{"compound": "Cu₃MnNiPd₄", "space_group": "Fmm2", "system": "at a pressure of 2 GPa", "method": "DFT-PBEsol", "atomic volume [Å³ per atom]": 13}
{"compound": "CCl₃F₃Si", "space_group": "C2/m", "method": "r2SCAN+D3(BJ)", "atomic volume [Å³ per atom]": 21, "experimental value": "volume 21.24 Å³/atom (diffraction)"}
{"compound": "CuGaP₂Se₆", "space_group": "P3̄1c", "method": "r2SCAN+D3(BJ)", "atomic volume [Å³ per atom]": 22}
{"compound": "2H-Te₂V", "method": "HSE06+D3(BJ)", "atomic volume [Å³ per atom]": 23, "experimental value": "Te2V (C2/m): volume 24.47 Å³/atom (diffraction)"}